Compound	Symmetry	System	Theory	Result	measured
monoclinic AlNbO4	C2/m	+1.5% uniaxial strain along [010]	GW (G0W0@HSE06)	calculated band gap 6.13 eV	-
ordered Sn0.6Si0.4	R-3m, No. 166	at 0.5 GPa	PBEsol	density of states within about 0.2 eV of the Fermi level 0.071 states/eV per atom	-
Fr4MgP2	R-3m, No. 166	-	PBEsol	bulk modulus 13 GPa	-
Fe2Co7Pt3	Cm	-3% biaxial strain in the (001) plane	PBEsol	longest distance from Co to its first shell of neighbours 2.794 Å; strain normal to the (001) plane 2.408 %	-
TiGa7	Fm-3m, No. 225	(001) in-plane biaxial strain of +0.5%	MACE-MPA-0 (machine-learned potential)	energy relative to the unstrained cell 0.263 meV/atom; mean in-plane stress, positive in tension 0.488 GPa	-
RaAg2SiS4	I222, No. 23	-	TASK	calculated smallest direct gap 2.784 eV	-
Cr3Pt5	P4/mmm, No. 123	-	LDA	magnetic moment 0.10 μB per atom	-
HgI (mercury(I) iodide)	I4/mmm, No. 139	-	r2SCAN+rVV10	calculated band gap 1.67 eV	band gap 2.37 eV (at 300 K, by optical absorption, on a single crystal)